Simulation summary

## SnGeSi2O8 [C2]
DFT (PBE) results
V/N: 16.3 A^3/atom

## WHfSi2 [Pmc21]
MACE-MPA-0 (machine-learned potential) results
remark: doubtful: it relaxed to a cell whose proportions differ from the given one's by over 8%
K0: 158 GPa

## AlGaIn2O6 [R3], (0001)-plane biaxial strain: +3%
RPBE results
V/N: 12.0 A^3/atom

## ZrHfCl8 [P2]
PET-OMAD-S+D3(BJ) (machine-learned potential) results
E_f: -1.92 eV/atom

## HfVO4 [P4/mmm]
DFT (PBEsol) results
density of states within about 0.2 eV of the Fermi energy: 0.385 states/eV per atom
spin polarisation in the vicinity of the Fermi level: 100 %
maximum spin magnetic moment on a single atom: 1.078 μ_B

## Au3Mg [Cmmm]
PET-OMAD-S (machine-learned potential) results
V/N: 16.8 A^3/atom
experimental value: Au3Mg (Cmcm): volume 16.92 Å³/atom (diffraction)

## WNb2CN2 [C2]
PET-MAD-S 1.6 (machine-learned potential) results
V/N: 10.8 A^3/atom

## ZrPt3SSe7 [P3m1]
PBE+D3(BJ) results
V/N: 20.9 A^3/atom

## L10 iron platinum, (001)-plane biaxial strain: +1.6%
r2SCAN meta-GGA results
remark: doubtful
E_strain: 6.358 meV atom⁻¹

## Al2Cu3Ag3 [Pm], lattice fixed to that of Ag3Cu3Sn2
WC results
density of states within about 0.2 eV of the Fermi energy: 0.328 states/eV per atom

## Pb2LaNaO6 [I-42m]
HSE06@PBE results
theoretical band-gap energy: 0.57 eV

## germanium telluride [F-43m]
LAK results
V/N: 39.6 A^3/atom
experimental value: GeTe (Fm-3m): volume 27.16 Å³/atom (diffraction)

## PtVSSe3 [Pm]
PBE+D3(BJ) results
E_f: -0.52 eV/atom

## Co6WNb [P-6m2]
LDA (VWN) results
density of states within about 0.2 eV of the Fermi energy: 0.964 states/eV per atom

## TiZr3O8 [P4/mmm]
SevenNet-l3i5 (machine-learned potential) results
E_f: -3.12 eV/atom

## Cu3PAs [Cmme]
DFT (PBE) results
density of states within about 0.2 eV of the Fermi energy: 0.539 states/eV per atom

## TaRu2Co [P4/mmm]
DFT (PBEsol) results
lowest zone-centre optic mode frequency (negative when imaginary): 127.2 cm^-1

## Sb2Se2Te, nanosheet, -0.8% in-plane biaxial strain
SevenNet-0 (machine-learned potential) results
E_strain: 0.714 meV atom⁻¹
average in-plane stress (tensile positive): -0.477 N/m

## Ga5Y [P6/mmm]
MACE-MPA-0 (machine-learned potential) results
remark: without LO-TO splitting
maximum zone-center phonon frequency (no LO-TO splitting): 200 cm^-1

## Mo2ReS5Se, sheet, +1.6% biaxial strain in its plane
DFT (PBE) results
E_strain: 6.084 meV atom⁻¹
average in-plane stress (tensile positive): 2.233 N/m

## NiCo5Ti4 [P4/mmm]
r2SCAN meta-GGA results
net spin moment: 0.55 Bohr magnetons per atom

## GaAs [Fm-3m], on the lattice of InAs
MACE-MPA-0 (machine-learned potential) results
speed of sound (longitudinal, polycrystalline): 2.869 km s⁻¹
vt (polycrystal): 1.741 km s⁻¹
elastic-constant Debye temperature TD: 200.2 K
experimental value: unstrained GaAs (F-43m): longitudinal speed of sound 5.24 km/s, transverse speed of sound 3.35 km/s (300 K); unstrained GaAs (phase not stated): Debye temperature 345 K (listed as high-temperature value)

## InScN2 [P3m1], +1% biaxial strain in the (0001) plane
DFT (PBEsol) results
me*: 0.19 m_e

## rock salt mercury sulfide [Fm-3m]
DFT (PBE) results
V/N: 21.7 A^3/atom
experimental value: HgS (F-43m): volume 25.05 Å³/atom (diffraction)

## ZrIn2PbO6 [R32]
TPSS results
me*: 0.85 m_e

## Ti2MoHfO8 [P2]
DFT (PBEsol) results
theoretical band-gap energy: 0.00 eV

## spinel zinc gallate [Fd-3m]
GFN1-xTB (tight binding) results
V/N: 11.7 A^3/atom

## TaMoSe4 [P-6m2]
MS2 results
density of states within about 0.2 eV of the Fermi energy: 0.427 states/eV per atom

## MoReSTe3 [P3m1]
DFT (PBE) results
density of states within about 0.2 eV of the Fermi energy: 0.721 states/eV per atom

## Pb4SSeTe2 [P2/m], +5.4% [100]/[010] shear strain
DFT (PBE) results
theoretical minimum direct band gap: 0.359 eV

## Al2Ga3P2As3 [R3m]
DFT (PBE) results
me*: 0.07 m_e

## C11b molybdenum digermanide, (001)-plane biaxial strain: +0.5%
DFT (PBEsol) results
perpendicular strain ε⊥ along the (001) normal: -0.235 %